Formula	Symmetry	Case	Functional	Volume [Å³ per atom]	measured
FeAl	P213	-	revTPSS	12.5	FeAl (Pm-3m): volume 12.32 Å³/atom (diffraction)
MgBi2O	Pmna	-	DFT-r2SCAN	22.2	-
V2W3O14	Pmmn	-	r²SCAN+U	13.3	-
RhTiTaO6	P42nm	-	r²SCAN+U	11.0	-
Sc15Os5C19	P2/m	-	r²SCAN+rVV10	11.7	-
KAcS2	I41/amd	-	r²SCAN+rVV10	29.8	-
SnS	Pnma	-	HSE06+D3	22.9	volume 24.54 Å³/atom (diffraction)
NaNO	C2/m	-	r²SCAN+rVV10	11.3	-
ZrB2	I4_1/amd	-	DFT-r2SCAN	10.3	ZrB2 (P6/mmm): volume 10.18 Å³/atom (diffraction)
Mg3GaO2	P6_3/mmc	-	DFT-r2SCAN	12.2	-
Pd7Ga2O10	Imm2	spin-paired calculation	DFT-r2SCAN	12.0	-
ZrMo6S8	P-1	-	DFT-r2SCAN	18.5	-
KBa3O2	Cmcm	-	DFT-r2SCAN	46.0	-
CsSbTeSe3	P-1	-	r²SCAN+rVV10	35.0	-
Bi2SnTe4	R-3m	-	HSE06+D3	32.3	-
Li2Zn2InGa5As8	Pmm2	-	r²SCAN+rVV10	21.2	-